Benchmark for AgSbF6 (Ia-3)

Density. Calculations give 4.97 g/cm³ with DFT (r2SCAN). Measurements give 4.75 g/cm³ (KSbF6 type, cubic, pycnometry).

Volume. Calculations give 14.35 Å³/atom with DFT (r2SCAN). Measurements give 14.93 Å³/atom (diffraction) and 14.70 Å³/atom (diffraction).